compound, symmetry, system, theory, remark, calculated bandgap [eV], lab value
tetragonal MgGa2SiN4, "I-42m, #121", biaxially strained by +1.5% in the (001) plane, PBEsol+D3(BJ), -, 2.70, -
Au, Fm-3m, +1.5% uniaxial strain along [111], DFT-PBEsol, -, 0.00, "unstrained Au (Fm-3m): band gap = 0 eV (a metal, no gap)"
CrAu4, I4/m, -, HISS, not the ground state, 0.00, -
trigonal MgLaCuP2, "P3m1, #156", -, DFT-r2SCAN, -, 0.72, -
cubic perovskite BaFeO3, -, -, DFT-HSE06, -, 0.00, -
triclinic Cs3CuF6, "P-1, #2", external pressure of 4 GPa, HISS, -, 4.81, -
stannite Ag2CoSnS4, -, -, DFT-HSE06, not the ground state, 1.44, -
Mg4AuTl, I422, -, DFT-r2SCAN, -, 0.00, -
Rb2VCl3F, Immm, +1.6% uniaxial strain along [001], PBE0-1/3, not the ground state, 5.22, -
monoclinic Y2H2SeS3, "Pm, #6", -, DD-r2SCANH, -, 3.59, -
cubic Mg2AuAg, "Fm-3m, #225", initially in the Fm-3m phase, DFT-HSE06, -, 0.00, -
cubic ordered Hf0.25Ti0.75P, "Pm-3m, #221", with the lattice vectors of HfZr3P4, DFT-HSE06, -, 0.00, -